Compound, Space group, System, measured, Functional, Remark, Result
tetragonal Pt₃Ni₄Cu, I4/mmm, at 15 GPa, -, PBEsol+SOC, doubtful, density of states N(E) averaged over approximately E_F ± 0.2 eV 1.598 states/eV per atom; largest single-site spin moment (m_max) 0.161 Bohr magnetons; largest orbital moment magnitude on any atom 0.028 Bohr magnetons
PuNTe, P4/nmm, +2% biaxial strain in the (001) plane, -, PBEsol+SOC, -, density of states N(E) averaged over approximately E_F ± 0.2 eV 1.757 states/eV per atom; largest single-site spin moment (m_max) 3.493 Bohr magnetons; largest orbital moment magnitude on any atom 1.417 Bohr magnetons
monoclinic Bi₃Se₂S₂, C2/m, -, -, DFT-PBEsol, -, density of states N(E) averaged over approximately E_F ± 0.2 eV 0.392 states/eV per atom
monoclinic HfZrCoSi₂, C2/m, -, -, DFT (LDA), -, density of states N(E) averaged over approximately E_F ± 0.2 eV 0.692 states/eV per atom
tetragonal Mg₄IrCu₃, P4/mmm, -, -, DFT (LDA), -, density of states N(E) averaged over approximately E_F ± 0.2 eV 0.396 states/eV per atom
BaSbAs, P21/m, "+1% uniaxial strain along [001], other dimensions held", -, OFR2, doubtful, density of states N(E) averaged over approximately E_F ± 0.2 eV 0.318 states/eV per atom
tetragonal Mo₆SnSi, P4/mmm, -, -, DFT-r2SCAN, -, density of states N(E) averaged over approximately E_F ± 0.2 eV 0.772 states/eV per atom; Voigt–Reuss–Hill shear modulus 63.79 GPa; Young's modulus (Voigt–Reuss–Hill average) 175.5 GPa; elastic stiffness c11 332.8 GPa; elastic stiffness c12 175.6 GPa; elastic stiffness c13 202.4 GPa
trigonal Ir₅NiCu₄, P3m1, -, -, optB86b-vdW, -, density of states N(E) averaged over approximately E_F ± 0.2 eV 1.083 states/eV per atom
cubic BeCu₃S₄, P-43m, -, -, AM05, -, density of states N(E) averaged over approximately E_F ± 0.2 eV 0.550 states/eV per atom
hexagonal CaAuSb, P6₃mc, "ε_biax = +2.4% in the (10-10) plane, all other strains zero", -, r2SCAN-L, "doubtful: the average over energy may be far from the value at the Fermi level itself, and can even change the other way", density of states N(E) averaged over approximately E_F ± 0.2 eV 0.039 states/eV per atom
hexagonal FeGe, P6/mmm, +3% strain applied along the [0001] axis, "unstrained FeGe (P6/mmm): ordered moment 1.6 μB (single crystal, for Fe, 4.2 K, single-crystal neutron diffraction)", DFT-PBEsol, -, density of states N(E) averaged over approximately E_F ± 0.2 eV 0.743 states/eV per atom; electron spin polarization in an energy window around E_F -53.05 %; largest single-site spin moment (m_max) 1.407 Bohr magnetons; elastic strain energy 9.575 meV per atom; applied uniaxial stress (σ > 0 for tension) 7.295 GPa
Zr2Ta3NbN2, P4mm, +1.6% biaxial strain in the (001) plane, -, r2SCAN+SOC, -, density of states N(E) averaged over approximately E_F ± 0.2 eV 0.611 states/eV per atom; elastic strain energy 7.416 meV per atom; mean biaxial stress (tension positive) 4.690 GPa
orthorhombic W₂Mo₂CrC₅, Amm2, -, -, TPSS, -, density of states N(E) averaged over approximately E_F ± 0.2 eV 0.207 states/eV per atom
hexagonal Y₂PbC, P6₃/mmc, fixed Y₂SnC cell, -, r2SCAN+SOC, -, density of states N(E) averaged over approximately E_F ± 0.2 eV 0.391 states/eV per atom
trigonal IrCoCu₂Al₆, P3m1, -, -, DFT (LDA), -, density of states N(E) averaged over approximately E_F ± 0.2 eV 0.240 states/eV per atom
tetragonal Ag₉Zn, P4/m, -, -, MVS, -, density of states N(E) averaged over approximately E_F ± 0.2 eV 0.265 states/eV per atom